Simulation summary

rhombohedral HfBaS3 (01-12) surface (space group R-3, #148) by r2SCAN meta-GGA => ionization potential 5.49 eV
cubic PbSe2 (100) surface (space group Pa-3, #205) by r2SCAN+rVV10 => ionization potential 4.53 eV
AuGaO2 (space group R-3m), (01-12) surface by r2SCAN meta-GGA => ionization potential 4.92 eV
monoclinic LaB2N3 (10-1) surface (space group P21, #4) by r2SCAN meta-GGA => ionization potential 2.93 eV
monoclinic MoLu2O6 (110) surface (space group C2/c, #15) by r2SCAN+U => ionization potential 7.90 eV
rhombohedral Nb2TiLa2Ba2O12 (0001) surface (space group R-3, #148) by r2SCAN meta-GGA => ionization potential 4.65 eV
Li2CaSi4S4 (space group P-3m1), (0001) surface by r2SCAN meta-GGA => ionization potential 3.63 eV
monoclinic Sc2PbBa2S6 (11-1) surface (space group C2/c, #15) by r2SCAN meta-GGA => ionization potential 4.47 eV
Ba2Te7O16 (space group C2), (10-1) surface by r2SCAN meta-GGA => ionization potential 5.71 eV
monoclinic Sn3S4 (001) surface (space group C2/m, #12) by r2SCAN+rVV10 => ionization potential 5.37 eV
hexagonal TaNaS2 (0001) surface (space group P63/mmc, #194) by r2SCAN meta-GGA => ionization potential 2.04 eV
triclinic MoLiOCl2F3 (001) surface (space group P-1, #2) by r2SCAN+rVV10 => ionization potential 8.05 eV
zircon-type ThGeO4 (100) surface by r2SCAN meta-GGA => ionization potential 7.29 eV
HP3-SiS2 (110) surface by r2SCAN meta-GGA => ionization potential 7.03 eV
monoclinic Ta2BiLaCa4O12 (001) surface (space group P21, #4) by r2SCAN meta-GGA => ionization potential 5.24 eV
rhombohedral SnO (02-21) surface (space group R-3, #148) by r2SCAN meta-GGA => ionization potential 4.94 eV [experimental value: SnO (P4/nmm): ionisation energy 4.65 eV (film, p-type, measured in air, photoelectron spectroscopy in air)]
orthorhombic SnSe (100) surface (space group Pnma, #62) by r2SCAN+rVV10 => ionization potential 4.70 eV [experimental value: ionisation energy 4.92 eV (orthorhombic (GeS-type, Pnma), (100) face, XPS secondary cut-off)]
cubic Mg3As2 (111) surface (space group Ia-3, #206) by r2SCAN+rVV10 => ionization potential 4.51 eV
trigonal Hf4In2Na3N8F (0001) surface (space group P-3m1, #164) by r2SCAN meta-GGA => ionization potential 1.29 eV
orthorhombic SF7B (101) surface (space group Pnma, #62) by r2SCAN meta-GGA => ionization potential 8.94 eV
trigonal Ga3NaN3H (11-20) surface (space group P3m1, #156) by r2SCAN meta-GGA => ionization potential 4.15 eV
orthorhombic HfLi2Cs2O4 (001) surface (space group Cmce, #64) by r2SCAN meta-GGA => ionization potential 3.16 eV
monoclinic Ga3Mg3N5 (100) surface (space group P21/c, #14) by r2SCAN meta-GGA => ionization potential 3.77 eV
triclinic ThGe4S6 (100) surface (space group P-1, #2) by r2SCAN+rVV10 => ionization potential 5.61 eV
tetragonal SiSe2 (110) surface (space group I-42d, #122) by r2SCAN+rVV10 => ionization potential 6.44 eV
monoclinic TiNiTl2O6 (11-2) surface (space group P21/c, #14) by r2SCAN meta-GGA => ionization potential 5.95 eV
triclinic ordered Ta1.5Nb0.5O3 (010) surface (space group P-1, #2) by r2SCAN meta-GGA => ionization potential 4.45 eV
delafossite CuRhO2 (space group R-3m), (01-12) surface by r2SCAN+rVV10 => ionization potential 4.82 eV
monoclinic K2Si4O9 (001) surface (space group C2/m, #12) by r2SCAN meta-GGA => ionization potential 5.19 eV
orthorhombic Be2LiBO4 (010) surface (space group Pmn21, #31) by r2SCAN meta-GGA => ionization potential 6.19 eV
monoclinic SnZn3Cs2Te6 (001) surface (space group C2/c, #15) by r2SCAN+rVV10 => ionization potential 4.21 eV
monoclinic Ca2O2F2 (100) surface (space group P21/m, #11) by r2SCAN+rVV10 => ionization potential 5.47 eV